Simulation summary

With DFT (r2SCAN), we obtain for NiBiAsO₅ in P1̄ a max. atomic spin moment m_s of 1.700 μB.

Calculations on rutile FeF2 in P42/mnm (+2% biaxial strain in the (001) plane) with DFT (PBEsol) yield a max. atomic spin moment m_s of 3.439 μB. When unstrained FeF2 (P42/mnm) is measured, the ordered moment is 4 μB (for Fe, 23 K).

Calculations on SrFeNiO₄ in Cm with DFT (r2SCAN) yield a max. atomic spin moment m_s of 3.870 μB.

With DFT (PBEsol), we obtain for Li2VO2 in C2/m (remark: doubtful) a max. atomic spin moment m_s of 2.271 μB.

With PBE+U, we obtain for YLu₃V₄O₁₆ in C222 a max. atomic spin moment m_s of 0.000 μB.

Calculations on V₂Pb₂O₆F in P1 with DFT (r2SCAN) yield a max. atomic spin moment m_s of 0.990 μB.

With DFT (PBE), we obtain for Cr₂HF in P4̄m2 (remark: not the ground state; doubtful) a max. atomic spin moment m_s of 1.981 μB.

With PBE+U, we obtain for NaLiFeF5 in P-1 a max. atomic spin moment m_s of 4.430 μB.

Calculations on Co2RhNiP2 in P-62m (at 10 GPa) with vdW-DF-cx yield a max. atomic spin moment m_s of 0.000 μB.

Calculations on Fe₇Co₃Pd₃Ni in P4mm ((001) plane strained biaxially by +3.6%, remaining dimensions unchanged) with DFT (PBE) yield a max. atomic spin moment m_s of 3.112 μB and a mean in-plane stress σ_∥ (positive = tensile) of 10.53 GPa.

Calculations on CrGaS₂Br₂ in Pmm2 with rev-vdW-DF2 yield a max. atomic spin moment m_s of 2.840 μB.

With DFT (r2SCAN), we obtain for Cs₂MnVF₈ in P2/c a max. atomic spin moment m_s of 3.850 μB.

With DFT-LDA, we obtain for La2AlRuS6 in P4/mmm (remark: doubtful) a max. atomic spin moment m_s of 0.763 μB.

Calculations on Sr2SnRuO6 in I4/m with DFT (PBEsol) (remark: doubtful) yield a max. atomic spin moment m_s of 1.055 μB.

With DFT (PBE), we obtain for TaRuCoTi in P4mm (remark: doubtful) a max. atomic spin moment m_s of 1.299 μB, an ω_p ∥ c of 3.909 eV and a ρ_0λ along c of 13.28 10⁻¹⁶ Ω m².

Calculations on BaCo₂Cr₂O₈ in R3̄ with PBE+U yield a max. atomic spin moment m_s of 2.040 μB.

Calculations on Cr₄MnO₁₀ in C2/m with DFT (r2SCAN) yield a max. atomic spin moment m_s of 3.290 μB.

Calculations on Na2La2Cr3O10 in Immm with DFT (r2SCAN) yield a max. atomic spin moment m_s of 2.250 μB.

Calculations on MgNiCr₃O₈ in P2₁ with PBE+U yield a max. atomic spin moment m_s of 2.230 μB.

Calculations on Ni₄Sn₂As₂O₁₃ in Imm2 with PBE+U yield a max. atomic spin moment m_s of 1.790 μB.

With DFT (r2SCAN), we obtain for LiYMn2F8 in I422 a max. atomic spin moment m_s of 4.650 μB.

Calculations on Na₄FeGaO₅ in Cmcm with PBE+U yield a max. atomic spin moment m_s of 4.210 μB.

Calculations on NiBr₃ in R3̄ (same cell size and shape as CrBr₃) with DFT (PBE) yield a max. atomic spin moment m_s of 0.717 μB.

With DFT (PBEsol), we obtain for NiMn in P4/mmm (ε_[001] = +0.75%, uniaxial) a max. atomic spin moment m_s of 2.676 μB, an E_strained − E_unstrained of 0.322 meV per atom and an axial stress under uniaxial loading (tensile positive) of 1.484 GPa.

Calculations on Fe₂Co₄InPb in R3̄m with DFT (PBEsol) yield a max. atomic spin moment m_s of 2.958 μB.

With MS2, we obtain for MnGa2O4 in Fd-3m a max. atomic spin moment m_s of 4.317 μB. As measured, it has an ordered moment of 3.6 μB (cubic, for Mn, 4.2 K).

Calculations on AgCrS₂ in R3m with revPBE yield a max. atomic spin moment m_s of 2.691 μB. In experiments on AgCrS2 (R3m), the ordered moment is 2.66 μB (for Cr, at 1.5 K, by neutron diffraction, on a powder).

Calculations on Ba2ZrVO6 in I4/mmm with DFT (r2SCAN) yield a max. atomic spin moment m_s of 0.970 μB.

Calculations on Gd₅NiBi₃ in P6₃/mcm with PBE+U yield a max. atomic spin moment m_s of 7.170 μB.

With DFT (r2SCAN), we obtain for Sr₇NiPt₂O₁₂ in R32 a max. atomic spin moment m_s of 1.650 μB.

With WC, we obtain for MnPtO₃ in R3c a max. atomic spin moment m_s of 3.442 μB.

Calculations on Sr₂TiMnO₆ in P4/mmm (ε_biax = -1.6% in the (001) plane) with DFT (PBEsol) (remark: not the ground state) yield a max. atomic spin moment m_s of 2.548 μB, an E_strained − E_unstrained of 7.591 meV per atom and a mean in-plane stress σ_∥ (positive = tensile) of -6.765 GPa.